Calculated properties

Compound	Symmetry	System	Theory	Remark	Result	measured
C2SiTa	No. 156	(0001)-plane biaxial strain: +1.5%	DFT (LDA)	-	electronic DOS in a window of about ±0.2 eV centered on the Fermi energy 0.502 states/eV per atom; average band velocity magnitude at E_F 3.329 10⁵ m/s	-
PbSi5C6	P3m1	-	DFT-PBEsol	-	computed energy gap 0.19 eV	-
PbSnTe2	No. 129	-	DFT (LDA)	-	minimum optical phonon frequency ω_min at the Γ point (imaginary modes negative) -36.01 1/cm	-
BCTa4	No. 125	-	MS2	doubtful: it includes the strain energy of another functional's geometry	formation energy -0.33 eV/atom	-
Ag2Cl3K	No. 71	-	PBE0	-	computed energy gap 3.82 eV	-
wurtzite InP	No. 186	-	DFT-PBE	-	minimum optical phonon frequency ω_min at the Γ point (imaginary modes negative) 51.69 1/cm	-
DyNiP	No. 194	-	DFT-PBE	-	average volume per atom 16.9 A^3/atom	-
ScNbTe4	P-6m2	-	vdW-DF	-	electronic DOS in a window of about ±0.2 eV centered on the Fermi energy 1.090 states/eV per atom	-
Ga5In3Se5Te3	No. 156	biaxially strained by +3% in the (0001) plane, cell otherwise fixed	PBE+D3(BJ)	-	⟨d_NN⟩ 2.619 Å; shortest center-to-vertex distance in the Se coordination polyhedron 2.579 Å; largest Se–ligand distance in the first coordination shell 2.682 Å	-
LiNbO3-type MgO3Ti	-	-	rigid-ion Morse (force field)	-	bulk modulus B 195 GPa	MgO3Ti (R-3): bulk modulus 161 GPa (single crystal, high-pressure single-crystal X-ray diffraction)
Ba2GeTe3	P-3m1	on the lattice of Pb2GeTe3	HSE06@PBE	-	computed energy gap 0.78 eV	-
zircon-type AsO4Y	-	-	MACE-MPA-0 (machine-learned potential)	-	formation energy -2.54 eV/atom	-